Computed values

Formula	Space group	Case	Method	Remark	Result	expt.
HfCo2Ge2	#139	-	DFT-HSE06	-	DOS near EF (about ±0.2 eV) 0.328 states/eV per atom	-
Co2NiIn3	C2/m	-	DFT-r2SCAN	-	atomic volume 15 Å^3/atom	-
TiGaO	#129	-	DFT-PBEsol	-	atomic volume 14 Å^3/atom	-
L12 TaRh3	Pm-3m	-	DFT-r2SCAN	without LO-TO splitting	highest phonon wavenumber at q = 0 (without LO–TO splitting) 228 cm^-1	-
AlAgZr	#187	-	BLYP	-	θD from the mean sound velocity 332.4 K	-
In2BiSbSe4	P2/m	-	DFT-r2SCAN	without LO-TO splitting	highest phonon wavenumber at q = 0 (without LO–TO splitting) 136 cm^-1	-
WOBr3	C2/m	+1% uniaxial strain along [100]	rVV10	without LO-TO splitting	highest phonon wavenumber at q = 0 (without LO–TO splitting) 541 cm^-1	-
Sn3S5Se	#157	+1.5% (0001) biaxial strain	r2SCAN+D3(BJ)	-	lowest q = 0 optical phonon frequency ν_opt (minus sign if imaginary) 70.65 cm^-1	-
RhCsSe2	#160	-	PET-OMAD-S (machine-learned potential)	without LO-TO splitting	highest phonon wavenumber at q = 0 (without LO–TO splitting) 230 cm^-1	-
MgRb4P2	#166	-	DFT-PBEsol	-	bulk modulus 15 GPa	-
Pt3Ti5	#115	-	DFT-PBEsol	-	DOS near EF (about ±0.2 eV) 0.764 states/eV per atom; VRH shear modulus G 86.37 GPa; Young's modulus (Voigt–Reuss–Hill average) 225.6 GPa; stiffness matrix element C11 329.1 GPa; stiffness matrix element C12 122.0 GPa; stiffness matrix element C13 116.3 GPa	-
TiWSTe3	Cm	-	r2SCAN+rVV10	-	calculated band-gap energy 0.0 eV	-
wurtzite-derived Mg2PN3	-	+2% biaxial (100) strain at constant perpendicular cell length	DFT-HSE06	-	calculated band-gap energy 4.7 eV	unstrained Mg2PN3 (Cmc21): band gap = 5.0 eV (powder, diffuse reflectance)
Pt2Nb	#71	[010] axis strained uniaxially by +1%	DFT-HSE06	-	calculated band-gap energy 0.0 eV	-
ZrAg2TeO6	#146	-	r2SCAN+D3(BJ)-ATM	-	me* 0.40 m_0	-
Al3NiPtCuZr3	#174	-	EAM (force field)	-	stiffness matrix element C44 46.53 GPa; ν_VRH 0.417; aggregate compressional wave velocity VP 4.390 km/s; transverse wave speed cT in a polycrystalline solid 1.654 km/s; θD from the mean sound velocity 216.3 K	-
Sr2Ca2Pb2P2BiSb	#8	-	DFT-PBEsol	-	calculated band-gap energy 0.3 eV	-
Sn8AuAg	#21	-	mBEEF	-	atomic volume 25 Å^3/atom	-
YLa2Mg	#99	+1.6% biaxial (001) strain at constant perpendicular cell length	MACE-MPA-0 (machine-learned potential)	-	lowest q = 0 optical phonon frequency ν_opt (minus sign if imaginary) 59.15 cm^-1	-
SnHfO3	Pm-3m	-	DFT-PBEsol	-	atomic volume 14 Å^3/atom	-
InAuIrHf	#216	-	rMS-RPBEl	-	atomic volume 18 Å^3/atom	-
CoB	Cmcm	-	HISS	-	atomic volume 7 Å^3/atom	CoB (Pnma): volume = 7.86 Å³/atom (diffraction)
Mo3Ru2Ni	P-6m2	-	DFT-r2SCAN	-	lattice parameter a 2.734 Å; cell length c 13.07 Å; mass per unit volume 10.77 g cm⁻³; avg. NN distance rNN 2.671 Å	-
Ca2DyS3	P-3m1	-	PBEsol+SOC	-	DOS near EF (about ±0.2 eV) 1.125 states/eV per atom; max. atomic spin moment ms 4.360 μ_B; maximum magnitude of the site-projected orbital moment 3.117 μ_B	-
Sn2CdBeAs4	#121	-	AM05	doubtful: it includes the strain energy of another functional's geometry	E_f -0.1 eV/atom	-
WMgSe4	#13	-	DFT (LDA)	-	atomic volume 22 Å^3/atom	-
Rb2AgIrCl6	P-3m1	-	SCAN	-	calculated band-gap energy 2.3 eV	-
BaPO3	#225	-	vdW-DF2	-	atomic volume 13 Å^3/atom	-
Hf3TiO8	C2/m	-2.4% biaxial strain in the (001) plane, other dimensions held	HSE06+BSE	-	Eb^exc of the direct-exciton ground state 0.502 eV; index of refraction at 589 nm (excitons included) 2.297	-
In3Al2AsSb4	R3m	+2% biaxial strain in the (10-10) plane, other dimensions held	SevenNet-0 (machine-learned potential)	-	lowest q = 0 optical phonon frequency ν_opt (minus sign if imaginary) 25.70 cm^-1	-
Mg3AsCl3	#221	-	N12	-	lowest q = 0 optical phonon frequency ν_opt (minus sign if imaginary) 44.41 cm^-1; one-third of the trace of the high-frequency dielectric tensor 4.586; mean long-wavelength refractive index 2.142; linear birefringence (e-ray index minus o-ray index) 0.000	-
Cd2STe	#156	-	GAM	-	atomic volume 32 Å^3/atom	-